Simulation summary

HSE06 predicts that Al2SbAsS6Se2 (P1) has an atomic volume of 27 Å³ per atom.

MACE-MPA-0 (machine-learned potential) gives Pt5Cu3 (Cmmm) an atomic volume of 14 Å³ per atom.

BEEF-vdW gives Sc3Ag2Hg (P4/mmm) an atomic volume of 21 Å³ per atom.

Experimentally, SiSe2 (Ibam) has a volume of 28.28 Å³/atom (diffraction). HSE06+D3(BJ) predicts that SiSe2 (silicon(IV) selenide) (I-42d) has an atomic volume of 24 Å³ per atom.

rev-vdW-DF2 predicts that VW3S4Te4 (Pm) has an atomic volume of 22 Å³ per atom.

PBEsol predicts that Hg3Zn3Se4Te2 (P3m1) has an atomic volume of 27 Å³ per atom.

PBEsol predicts that Ag2Al3 (I4/mmm) has an atomic volume of 17 Å³ per atom.

HSE06 predicts that Ca3BiClBr2 (P4/mmm) has an atomic volume of 33 Å³ per atom.

r2SCAN gives In4GaAs3Sb2 (Imm2) (+0.75% biaxial strain in the (010) plane) an atomic volume of 25 Å³ per atom.

SOGGA11 gives Cs3H2F (Cmcm) an atomic volume of 44 Å³ per atom.

PBEsol gives MnAg3 (I4/mmm) (remark: not the ground state) an atomic volume of 16 Å³ per atom.

r2SCAN gives Ba2Pd6GaAs (R-3m) an atomic volume of 22 Å³ per atom.

PBEsol gives K4NiPtSe4 (Cm) an atomic volume of 27 Å³ per atom.

r2SCAN predicts that CsTlIn2ICl3 (Pm) has an atomic volume of 38 Å³ per atom.

Experimentally, MnSi (P213) has a volume of 11.82 Å³/atom (diffraction). r2SCAN gives MnSi (manganese silicide) (Pm-3m) an atomic volume of 11 Å³ per atom.

SevenNet-0 (machine-learned potential) predicts that MgCd2Zn2O5 (P1) has an atomic volume of 14 Å³ per atom.

HSE06 gives Cs2PbHgCl6 (Fm-3m) (-2.4% uniaxial strain along [111]) an atomic volume of 33 Å³ per atom.

r2SCAN gives Y2CuAgSe4 (Pm) an atomic volume of 25 Å³ per atom.

PET-MAD-S 1.6 (machine-learned potential) predicts that NbMoWPt2Si6 (P1) (P1 order with 100% unlike pairs) has an atomic volume of 14 Å³ per atom.

r2SCAN predicts that Ag2NiRhAl2 (P4mm) (at 5 GPa) has an atomic volume of 14 Å³ per atom.

PET-MAD-S 1.6 (machine-learned potential) predicts that Mo3NbAl2N2 (P3m1) has an atomic volume of 13 Å³ per atom.

HSE06 gives Rh5Cu2 (Immm) (+1.2% uniaxial strain along [001]) an atomic volume of 13 Å³ per atom.

PBEsol predicts that LaAgPb (P63mc) has an atomic volume of 26 Å³ per atom.

PBEsol predicts that La2CuAu3Sn4 (P-4m2) (-1.6% biaxial strain in the (110) plane) has an atomic volume of 23 Å³ per atom.